With r²SCAN+rVV10, we obtain for ordered K₁.₅Na₀.₅WTcO₆ [No. 119] a volume of 11.8 Å3/atom.
With r²SCAN+rVV10, we obtain for palmierite-type Ba₃Nb₂O₈ a volume of 17.1 Å3/atom. In the lab, it shows a volume of 17.29 Å³/atom (diffraction).
With DFT (r2SCAN), we obtain for ZrN2 [I4/mcm] a volume of 10.0 Å3/atom.
With DFT (r2SCAN), we obtain for BaCu2As2 [I4/mmm] a volume of 20.8 Å3/atom.
With DFT (r2SCAN), we obtain for MgMnO₂(OH)₂ [No. 43] a volume of 7.7 Å3/atom.
With DFT (r2SCAN), we obtain for Ca₂FeTcO₆ [No. 14] a volume of 11.2 Å3/atom.
With DFT (r2SCAN), we obtain for Co3P [Pnma] a volume of 10.8 Å3/atom.
Calculations on PbMnO₃ [No. 227] with r²SCAN+U yield a volume of 12.4 Å3/atom.
With DFT (r2SCAN), we obtain for EuYBeF₇ [No. 146] a volume of 13.1 Å3/atom.
Calculations on NaPt₂Au₃ [No. 191] with DFT (r2SCAN) yield a volume of 19.5 Å3/atom.
With DFT (PBE), we obtain for La₂CeNiO₆ [No. 123] a volume of 14.2 Å3/atom.
Calculations on Na5Fe4(O2)(PO4)5 [C2] with r²SCAN+U yield a volume of 13.4 Å3/atom.
Calculations on Sr₂AlAsO₆ [No. 225] with DFT (r2SCAN) yield a volume of 10.7 Å3/atom.
Calculations on CsHS [No. 129] with DFT (r2SCAN) yield a volume of 26.8 Å3/atom.
With HSEsol, we obtain for ordered LuOI₀.₅Br₀.₅ [No. 10] a volume of 21.5 Å3/atom.
With HSEsol, we obtain for Al₂Se₃ [No. 144] a volume of 24.3 Å3/atom. In the lab, Al2Se3 (Cc) shows a volume of 24.63 Å³/atom (diffraction).
With DFT (PBE), we obtain for PbHfO₃ [No. 46] a volume of 14.5 Å3/atom. Measurements on PbHfO3 (Pbam) find a volume of 13.97 Å³/atom (diffraction).
With DFT (r2SCAN), we obtain for CaSn₂Cl₆ [No. 38] a volume of 26.3 Å3/atom.
With DFT (r2SCAN), we obtain for DyCuAs₂ [No. 129] a volume of 18.5 Å3/atom. Experimentally, it has a volume of 18.57 Å³/atom (295 K, diffraction).
With DFT (PBE), we obtain for Li₁₄Si₅ [No. 166] a volume of 14.4 Å3/atom.
With r²SCAN+rVV10, we obtain for CaY2Te4 [C2/m] a volume of 34.4 Å3/atom.
Calculations on Mn2VO4 [Imma] with r²SCAN+U yield a volume of 11.2 Å3/atom.
With hybrid DFT (HSE06), we obtain for Ba2YAg5S6 [C2/m] a volume of 23.4 Å3/atom.
Calculations on Ca2Mg17 [R-3m] with DFT (r2SCAN) yield a volume of 25.0 Å3/atom.